DFT results

BiP3Se2Te4 (Imm2) was studied in DFT (PBEsol), where its D_calc equals 6.606 g/cm3, its average distance from each atom to its closest neighbor equals 2.793 Å, its unit-cell edge length a equals 3.994 Å, its lattice parameter b equals 5.802 Å, its cell parameter along the c axis equals 21.05 Å and its ⟨d⟩ from the P site to its 6 NNs equals 2.829 Å.

Within DFT (PBEsol), huntite-type YSc3B4O12 is found to have a D_calc of 3.552 g/cm3, an average distance from each atom to its closest neighbor of 1.533 Å, a unit-cell edge length a of 9.745 Å, a cell parameter along the c axis of 7.829 Å and a ⟨d⟩ from the Y site to its 6 NNs of 2.356 Å.

Mg5HgS6 (P3m1) was studied in r2SCAN meta-GGA, where its D_calc equals 3.075 g/cm3, its average distance from each atom to its closest neighbor equals 2.459 Å, its unit-cell edge length a equals 4.051 Å, its cell parameter along the c axis equals 19.55 Å and its ⟨d⟩ from the Mg site to its 4 NNs equals 2.455 Å.

Pb2V2O7 (Fd-3m) was studied in DFT (PBE), where its D_calc equals 7.524 g/cm3, its average distance from each atom to its closest neighbor equals 2.015 Å, its unit-cell edge length a equals 10.35 Å and its ⟨d⟩ from the V site to its 6 NNs equals 1.930 Å. In the lab, Pb2V2O7 (chervetite, P21/c) shows a density of 6.49 g/cm³.

ZnCrTe2 (Pmmm) was studied in DFT (PBEsol) (remark: not the ground state), where its D_calc equals 6.954 g/cm3, its average distance from each atom to its closest neighbor equals 2.805 Å, its unit-cell edge length a equals 3.922 Å, its lattice parameter b equals 4.011 Å, its cell parameter along the c axis equals 5.655 Å and its ⟨d⟩ from the Cr site to its 6 NNs equals 2.813 Å.

Within DFT (PBE), NaNbO3 (Amm2) is found to have a D_calc of 4.271 g/cm3, an average distance from each atom to its closest neighbor of 2.016 Å, a unit-cell edge length a of 3.934 Å, a lattice parameter b of 5.655 Å, a cell parameter along the c axis of 5.729 Å and a ⟨d⟩ from the Na site to its 12 NNs of 2.839 Å. Experiment gives NaNbO3 (orthorhombic, Pbcm) a density of 4.55 g/cm³.

BAlAs2 (P3m1) was studied in DFT (PBE), where its D_calc equals 4.178 g/cm3, its average distance from each atom to its closest neighbor equals 2.203 Å, its unit-cell edge length a equals 3.702 Å, its cell parameter along the c axis equals 6.285 Å and its ⟨d⟩ from the B site to its 4 NNs equals 2.204 Å.

Within rev-vdW-DF2, ScB3N4 (Pmm2) is found to have a D_calc of 2.608 g/cm3, an average distance from each atom to its closest neighbor of 1.523 Å, a unit-cell edge length a of 2.663 Å, a lattice parameter b of 6.243 Å, a cell parameter along the c axis of 5.110 Å and a ⟨d⟩ from the Sc site to its 3 NNs of 1.850 Å.

Within DFT (PBE), CuIn (Pm-3m) is found to have a D_calc of 8.281 g/cm3, an average distance from each atom to its closest neighbor of 2.853 Å, a unit-cell edge length a of 3.295 Å and a minimum distance from Cu to any other atom of 2.853 Å.

IrNiCu (P3m1) was studied in DFT (PBEsol), where its D_calc equals 14.22 g/cm3, its average distance from each atom to its closest neighbor equals 2.505 Å, its unit-cell edge length a equals 2.618 Å, its cell parameter along the c axis equals 6.189 Å and its ⟨d⟩ from the Ir site to its 12 NNs equals 2.605 Å.

simple cubic Bi was studied in DFT (PBE), where its D_calc equals 9.901 g/cm3, its average distance from each atom to its closest neighbor equals 3.273 Å, its unit-cell edge length a equals 3.273 Å and its ⟨d⟩ from the Bi site to its 6 NNs equals 3.273 Å. In the lab, Bi (native bismuth, R-3m) shows a density of 9.8 g/cm³.

Within DFT-LDA, HfTiVN3 (P3m1) is found to have a D_calc of 9.275 g/cm3, an average distance from each atom to its closest neighbor of 2.101 Å, a unit-cell edge length a of 3.016 Å, a cell parameter along the c axis of 7.256 Å and a ⟨d⟩ from the V site to its 6 NNs of 2.077 Å.

Hf4In2CN (P-3m1) was studied in DFT (PBEsol), where its D_calc equals 12.00 g/cm3, its average distance from each atom to its closest neighbor equals 2.444 Å, its unit-cell edge length a equals 3.261 Å, its cell parameter along the c axis equals 14.58 Å and its ⟨d⟩ from the Hf site to its 3 NNs equals 2.237 Å.

Within DFT (PBEsol), Dy2IrNi (Fm-3m) (uniaxial [001] strain of +0.5%) is found to have a D_calc of 12.85 g/cm3, an average distance from each atom to its closest neighbor of 2.891 Å, a distance from nickel to the closest atom in its first coordination shell of 2.891 Å, a longest Ni bond length in the first coordination shell of 2.891 Å and a ⟨ε⊥⟩ of -0.202 %.

Within DFT (PBEsol), MnO2 (Pa-3) is found to have a D_calc of 5.666 g/cm3, an average distance from each atom to its closest neighbor of 1.909 Å, a unit-cell edge length a of 4.671 Å and a ⟨d⟩ from the O site to its 4 NNs of 2.055 Å. In experiments on MnO2 (pyrolusite (β), P42/mnm), the density is 5.06 g/cm³ (pure material).

Within DFT (PBE), KScHf2O6 (Amm2) is found to have a D_calc of 6.370 g/cm3, an average distance from each atom to its closest neighbor of 2.095 Å, a unit-cell edge length a of 8.200 Å, a lattice parameter b of 5.704 Å, a cell parameter along the c axis of 5.986 Å and a ⟨d⟩ from the Hf site to its 4 NNs of 2.040 Å.

double perovskite Ca2TiSiO6 (+4.5% biaxial strain parallel to (001)) was studied in r2SCAN meta-GGA, where its D_calc equals 3.870 g/cm3, its average distance from each atom to its closest neighbor equals 1.977 Å, its distance from oxygen to the closest atom in its first coordination shell equals 1.721 Å, its longest O bond length in the first coordination shell equals 2.015 Å and its out-of-plane strain ε⊥ for the (001) orientation equals -2.724 %.

Within DFT (PBE), ideal β-cristobalite SiO2 (-1% biaxial strain parallel to (110)) is found to have a D_calc of 1.944 g/cm3, an average distance from each atom to its closest neighbor of 1.608 Å, a distance from silicon to the closest atom in its first coordination shell of 1.606 Å, a longest Si bond length in the first coordination shell of 1.613 Å and an out-of-plane strain ε⊥ for the (110) orientation of 0.869 %. Measurements on unstrained SiO2 (β-cristobalite, Fd-3m) find a density of 2.2 g/cm³.

LiAuCu (Imma) was studied in DFT (PBE), where its D_calc equals 8.904 g/cm3, its average distance from each atom to its closest neighbor equals 2.680 Å, its unit-cell edge length a equals 4.937 Å, its lattice parameter b equals 5.544 Å, its cell parameter along the c axis equals 7.289 Å and its ⟨d⟩ from the Li site to its 16 NNs equals 3.092 Å.

GeGa2Sb2Te7 (P3m1) was studied in rev-vdW-DF2, where its D_calc equals 6.369 g/cm3, its average distance from each atom to its closest neighbor equals 2.922 Å, its unit-cell edge length a equals 4.193 Å, its cell parameter along the c axis equals 23.10 Å and its ⟨d⟩ from the Ga site to its 6 NNs equals 2.920 Å.

Li2Co3Ni3C2 (P-4m2) was studied in DFT (PBEsol), where its D_calc equals 6.468 g/cm3, its average distance from each atom to its closest neighbor equals 1.993 Å, its unit-cell edge length a equals 3.685 Å, its cell parameter along the c axis equals 7.387 Å and its ⟨d⟩ from the Li site to its 12 NNs equals 2.608 Å.

Within DFT (PBE), rock-salt TiC is found to have a D_calc of 4.885 g/cm3, an average distance from each atom to its closest neighbor of 2.167 Å, a unit-cell edge length a of 4.334 Å and a ⟨d⟩ from the Ti site to its 6 NNs of 2.167 Å. As measured, it has a density of 4.938 g/cm³ (cubic) and a = 4.327 Å.

rock-salt TiN was studied in DFT (PBEsol), where its D_calc equals 5.506 g/cm3, its average distance from each atom to its closest neighbor equals 2.105 Å, its unit-cell edge length a equals 4.210 Å and its ⟨d⟩ from the Ti site to its 6 NNs equals 2.105 Å. When it is measured, the density is 5.43 g/cm³ (theoretical density) and a = 4.23 Å.

Within DFT (PBEsol), ordered Ga0.25Al0.75Se (I-42m) is found to have a D_calc of 4.414 g/cm3, an average distance from each atom to its closest neighbor of 2.567 Å, a unit-cell edge length a of 7.613 Å, a cell parameter along the c axis of 6.056 Å and a ⟨d⟩ from the Se site to its 2 NNs of 2.419 Å.

HFeSe2 (P-1) was studied in DFT (PBEsol), where its D_calc equals 5.584 g/cm3, its average distance from each atom to its closest neighbor equals 2.048 Å, its unit-cell edge length a equals 5.803 Å, its lattice parameter b equals 5.805 Å, its cell parameter along the c axis equals 8.076 Å and its mean radius of the first coordination shell around the selenium site equals 2.188 Å.

Within DFT (PBE), RhCu (P-6m2) is found to have a D_calc of 10.38 g/cm3, an average distance from each atom to its closest neighbor of 2.653 Å, a unit-cell edge length a of 2.668 Å, a cell parameter along the c axis of 4.321 Å and a minimum distance from Rh to any other atom of 2.653 Å.

ordered AlSb0.25As0.75 (P-43m) (uniaxial [001] strain of -3%) was studied in DFT (PBE), where its D_calc equals 3.794 g/cm3, its average distance from each atom to its closest neighbor equals 2.514 Å, its distance from arsenic to the closest atom in its first coordination shell equals 2.498 Å, its longest As bond length in the first coordination shell equals 2.501 Å and its ⟨ε⊥⟩ equals 0.998 %.

PbSnAs2 (R3m) was studied in DFT (PBEsol), where its D_calc equals 6.678 g/cm3, its average distance from each atom to its closest neighbor equals 2.728 Å, its unit-cell edge length a equals 4.783 Å and its ⟨d⟩ from the Sn site to its 4 NNs equals 2.744 Å.

Within DFT (PBEsol), ZrCd (P4/nmm) is found to have a D_calc of 8.006 g/cm3, an average distance from each atom to its closest neighbor of 3.056 Å, a unit-cell edge length a of 3.104 Å, a cell parameter along the c axis of 8.769 Å and a ⟨d⟩ from the Cd site to its 14 NNs of 3.258 Å. Experiment gives ZrCd (P4/nmm) a = 3.124, c = 8.75 Å (B11).

Within DFT (PBEsol), Yb2Ti2O7 (Fd-3m) is found to have a D_calc of 7.481 g/cm3 and an average distance from each atom to its closest neighbor of 2.002 Å. Experiment gives it a density of 7310 kg/m³, or 7.31 g/cm³.

Within r2SCAN meta-GGA, BaCaZr2O6 (P4/mmm) is found to have a D_calc of 5.259 g/cm3, an average distance from each atom to its closest neighbor of 2.237 Å, a unit-cell edge length a of 4.160 Å, a cell parameter along the c axis of 8.316 Å and a ⟨d⟩ from the Zr site to its 6 NNs of 2.080 Å.

Within r2SCAN meta-GGA, NaBiTe2 (I41/amd) is found to have a D_calc of 6.231 g/cm3, an average distance from each atom to its closest neighbor of 3.139 Å, a unit-cell edge length a of 6.313 Å, a cell parameter along the c axis of 13.03 Å and a minimum distance from Bi to any other atom of 3.132 Å.